{"formula": "Zn₆S₄SeTe", "sg": "#156", "xc": "MS-PBEl", "average volume per atom [A^3/atom]": 21.9}
{"formula": "Cs₂AgBiBr₆ double perovskite", "xc": "PBEsol", "average volume per atom [A^3/atom]": 35.0}
{"formula": "InGaP2", "sg": "P3m1", "case": "at 0.5 GPa", "xc": "PBEsol", "average volume per atom [A^3/atom]": 22.5}
{"formula": "Cs2TeN2", "sg": "R-3m", "xc": "HSE06", "average volume per atom [A^3/atom]": 37.3}
{"formula": "Zn2SSe", "sg": "P-4m2", "case": "+0.8% biaxial strain in the (001) plane", "xc": "PBEsol", "average volume per atom [A^3/atom]": 20.9}
{"formula": "NiSbO₂", "sg": "#20", "case": "+2% [100] uniaxial strain", "xc": "r²SCAN", "average volume per atom [A^3/atom]": 13.7}
{"formula": "SrThBr₆", "sg": "#148", "case": "(0001) biaxial strain, ε = -1%", "xc": "PET-OMat-S+D3(BJ) (machine-learned potential)", "average volume per atom [A^3/atom]": 35.9}
{"formula": "Cd₃HgSb₄As₄", "sg": "#160", "xc": "AM05", "average volume per atom [A^3/atom]": 24.6}
{"formula": "HfMoS₃Te", "sg": "#156", "xc": "LDA", "average volume per atom [A^3/atom]": 20.1}
{"formula": "FePdRhGe", "sg": "#216", "xc": "SevenNet-0 (machine-learned potential)", "average volume per atom [A^3/atom]": 14.4}
{"formula": "SrCa₃Hg₈", "sg": "#8", "xc": "PBEsol", "average volume per atom [A^3/atom]": 25.1}
{"formula": "BaW₂O₆", "sg": "#12", "xc": "HSE06", "average volume per atom [A^3/atom]": 15.1}
{"formula": "TaCuAl", "sg": "#129", "xc": "r2SCAN+SOC", "average volume per atom [A^3/atom]": 15.3}
{"formula": "Zr₂AgGa", "sg": "#225", "xc": "PBEsol", "average volume per atom [A^3/atom]": 18.9}
{"formula": "MgYZnGe₂", "sg": "#156", "xc": "r2SCAN+SOC", "average volume per atom [A^3/atom]": 21.5}
{"formula": "LaNiZnGe", "sg": "R3m", "xc": "HSE12+SOC", "average volume per atom [A^3/atom]": 19.7}
{"formula": "FeAg₂Cu", "sg": "#123", "xc": "TM", "average volume per atom [A^3/atom]": 14.3}
{"formula": "Al5Ge", "sg": "Cmmm", "xc": "PBEsol", "average volume per atom [A^3/atom]": 16.5}
{"formula": "WNb3C3", "sg": "R3m", "xc": "optB86b-vdW", "average volume per atom [A^3/atom]": 12.1}
{"formula": "Hf₂CSn", "sg": "#166", "xc": "HSE06", "average volume per atom [A^3/atom]": 17.5}
{"formula": "Ti₃C₂Ta", "sg": "#194", "xc": "SCAN+rVV10", "average volume per atom [A^3/atom]": 12.8}
{"formula": "TlSbF₄", "sg": "#5", "case": "(001) biaxial strain, ε = +1%", "xc": "r²SCAN", "average volume per atom [A^3/atom]": 19.7, "experiment": "unstrained TlSbF4 (P21/c): volume = 18.04 Å³/atom (diffraction)"}
{"formula": "BaAsF", "sg": "#63", "case": "(001) biaxial strain, ε = +2%", "xc": "HSE06", "average volume per atom [A^3/atom]": 25.1}
{"formula": "VRuNi", "sg": "#187", "xc": "r2SCAN+rVV10", "average volume per atom [A^3/atom]": 12.3}
{"formula": "MoSeTe", "sg": "#160", "case": "(0001) biaxial strain, ε = -3%", "xc": "vdW-DF-cx", "average volume per atom [A^3/atom]": 21.3}
{"formula": "Fe₃Ga", "sg": "#71", "case": "+2% [010] uniaxial strain", "xc": "PET-OMat-S (machine-learned potential)", "average volume per atom [A^3/atom]": 12.3, "experiment": "unstrained Fe3Ga (Pm-3m): volume = 12.67 Å³/atom (diffraction)"}
{"formula": "Ru₂Ni", "sg": "#164", "xc": "MS2", "average volume per atom [A^3/atom]": 12.6}
{"formula": "Ir2Au", "sg": "Fd-3m", "xc": "HSE06", "average volume per atom [A^3/atom]": 16.3}
{"formula": "Ca₂AuIn₃", "sg": "#8", "xc": "r2SCAN+SOC", "average volume per atom [A^3/atom]": 25.4}
{"formula": "CuAu-type CuInSe₂", "xc": "rMS-RPBEl", "average volume per atom [A^3/atom]": 25.1, "experiment": "CuInSe2 (I-42d): volume = 24.24 Å³/atom (diffraction)"}
{"formula": "Heusler LuCu2In", "sg": "Fm-3m", "xc": "HSE06", "average volume per atom [A^3/atom]": 17.7, "experiment": "volume = 17.24 Å³/atom (diffraction)"}
{"formula": "BaAuIn₃", "sg": "#107", "xc": "PET-MAD-S 1.6 (machine-learned potential)", "average volume per atom [A^3/atom]": 27.8}